First-principles data

Calculations on WVSi in No. 216 with DFT-PBEsol (remark: without LO-TO splitting) yield a highest zone-center phonon of 289 cm⁻¹. With EAM (force field), we obtain for Pt2Ti in No. 65 (remark: without LO-TO splitting) a highest zone-center phonon of 260 cm⁻¹. With DFT-PBEsol, we obtain for AlGa2N3 in No. 156 (remark: without LO-TO splitting) a highest zone-center phonon of 746 cm⁻¹. With DFT-PBEsol, we obtain for ScAuSn in P63/mmc (remark: without LO-TO splitting) a highest zone-center phonon of 244 cm⁻¹. Calculations on TiMoVC2 in R3m with PET-OMat-S (machine-learned potential) (remark: without LO-TO splitting) yield a highest zone-center phonon of 671 cm⁻¹. Calculations on MoTa2N3 in No. 174 with MACE-MPA-0 (machine-learned potential) (remark: without LO-TO splitting) yield a highest zone-center phonon of 467 cm⁻¹. With DFT-PBEsol, we obtain for ZrCo2Si2 in No. 139 (at a pressure of 20 GPa) (remark: without LO-TO splitting) a highest zone-center phonon of 594 cm⁻¹. Experiment gives unstrained InP (zinc blende, F-43m) a highest zone-centre phonon of 305 cm⁻¹ (single crystal, 300 K, Raman scattering). With DFT-PBEsol, we obtain for InP (biaxial ε∥ = +0.75%, (001) plane) (remark: without LO-TO splitting) a highest zone-center phonon of 293 cm⁻¹.